{"compound": "rhombohedral ScInAl2Se6", "space_group": "R3", "method": "GGA-PBEsol", "static dielectric constant": 22.6}
{"compound": "antifluorite Rb2Se", "system": "+1.6% (110) biaxial strain", "method": "GGA-PBE", "static dielectric constant": 6.7}
{"compound": "rhombohedral NaLuS2", "space_group": "R-3m", "method": "GGA-PBE", "static dielectric constant": 13.7}
{"compound": "rutile GeO2", "space_group": "P42/mnm", "system": "-2% (001) biaxial strain", "method": "GGA-PBE", "static dielectric constant": 13.9, "experimental value": "unstrained GeO2 (P42/mnm): static permittivity = 14.5 (single crystal, in the basal plane, infrared reflectance)"}
{"compound": "h-BN-type MgO", "system": "+2.25% uniaxial strain parallel to [0001]", "method": "GGA-PBE", "static dielectric constant": 9.1, "experimental value": "unstrained MgO (cubic, Fm-3m): static permittivity = 9.65 (298 K)"}
{"compound": "zinc-blende CdS", "space_group": "F-43m", "system": "at 8 GPa", "method": "GGA-PBEsol", "remark": "doubtful", "static dielectric constant": 8.7, "experimental value": "CdS (hexagonal, P63mc) at ambient pressure: static permittivity = 8.9 (single crystal)"}
{"compound": "fluorite-type MgF2", "method": "GGA-PBE", "static dielectric constant": 10.8, "experimental value": "MgF2 (phase not stated): static permittivity = 5.5 (at radar frequencies)"}
{"compound": "tetragonal CuZn2GaS4", "space_group": "I-42m", "system": "[001] axis strained by +1.5%, remaining dimensions unchanged", "method": "GGA-PBEsol", "remark": "doubtful", "static dielectric constant": 10.1}
{"compound": "tetragonal MgCrO4", "space_group": "I41/amd", "method": "GGA-PBEsol", "static dielectric constant": 22.7}
{"compound": "rhombohedral Li4NCl", "space_group": "R-3m", "system": "-3% (0001) biaxial strain, out-of-plane dimension fixed", "method": "GGA-PBEsol", "static dielectric constant": 8.6}
{"compound": "K2ClBr", "space_group": "R-3m", "method": "GGA-PBEsol", "static dielectric constant": 5.2}
{"compound": "hexagonal KCaCO3F", "space_group": "P-6m2", "system": "-3.6% (0001) biaxial strain", "method": "GGA-PBEsol", "static dielectric constant": 6.7}
{"compound": "fluorite-type SrF2", "method": "GGA-PBEsol", "static dielectric constant": 7.1, "experimental value": "static permittivity = 6.48"}
{"compound": "wurtzite MgTe", "space_group": "P63mc", "system": "+2.4% uniaxial strain along [0001]", "method": "GGA-PBE", "static dielectric constant": 8.1, "experimental value": "unstrained MgTe (β, wurtzite, P63mc): static permittivity = 6.1"}
{"compound": "HfPtSi", "space_group": "F-43m", "system": "on the lattice of TiPtSi", "method": "GGA-PBEsol", "static dielectric constant": 17.6}
{"compound": "AlN", "system": "+2.4% uniaxial strain parallel to [11-20]", "method": "GGA-PBE", "static dielectric constant": 8.9, "experimental value": "unstrained AlN (P63mc): static permittivity = 8.8 (at 10 GHz)"}
{"compound": "t-HfO2", "system": "at p = 4 GPa", "method": "GGA-PBEsol", "remark": "doubtful", "static dielectric constant": 44.1, "experimental value": "HfO2 (phase not stated) at ambient pressure: static permittivity = 24"}
{"compound": "delafossite AgAlO2", "space_group": "R-3m", "method": "GGA-PBE", "static dielectric constant": 10.7}
{"compound": "monoclinic SnGe2Si3N8", "space_group": "C2/m", "method": "GGA-PBEsol", "remark": "doubtful", "static dielectric constant": 15.9}
{"compound": "zircon-type ScPO4", "space_group": "I41/amd", "method": "GGA-PBEsol", "static dielectric constant": 11.4}
{"compound": "CdZnS2", "space_group": "P-4m2", "system": "-4.5% biaxial strain in the (001) plane, other dimensions held", "method": "GGA-PBE", "static dielectric constant": 8.9}
{"compound": "CdZnIn4O8", "space_group": "F-43m", "method": "GGA-PBEsol", "remark": "doubtful", "static dielectric constant": 11.4}
{"compound": "trigonal Zn3S2Se", "space_group": "P3m1", "system": "-2.4% (11-20) biaxial strain", "method": "GGA-PBE", "static dielectric constant": 9.5}
{"compound": "trigonal SrBiSbO6", "space_group": "P312", "method": "GGA-PBE", "static dielectric constant": 11.1}
{"compound": "hexagonal GaInO3", "space_group": "P63/mmc", "method": "DFT-LDA", "static dielectric constant": 12.2}
{"compound": "tetragonal Ba2F2ClI", "space_group": "P4mm", "method": "GGA-PBEsol", "static dielectric constant": 9.1}
{"compound": "tetragonal Ag3Cl2Br", "space_group": "I4/mmm", "method": "GGA-PBEsol", "static dielectric constant": 13.7}
{"compound": "rhombohedral GaAl5N6", "space_group": "R3", "method": "GGA-PBE", "static dielectric constant": 9.0}
{"compound": "tetragonal GeS2", "space_group": "P42/nmc", "method": "PBE+D3(BJ)", "remark": "doubtful", "static dielectric constant": 9.6}
{"compound": "tetragonal SrCaTi2O6", "space_group": "I-42m", "system": "-3.6% (001) biaxial strain, out-of-plane dimension fixed", "method": "GGA-PBEsol", "static dielectric constant": 95.6, "experimental value": "unstrained Sr0.5Ca0.5TiO3 (alloy): static permittivity = 236 (ceramic, at 1.2 GHz)"}
{"compound": "tetragonal ScGa2AlN4", "space_group": "P-42m", "system": "at p = 16 GPa", "method": "GGA-PBEsol", "static dielectric constant": 10.0}
{"compound": "YLuSi2O7", "space_group": "C2", "method": "GGA-PBEsol", "static dielectric constant": 9.0}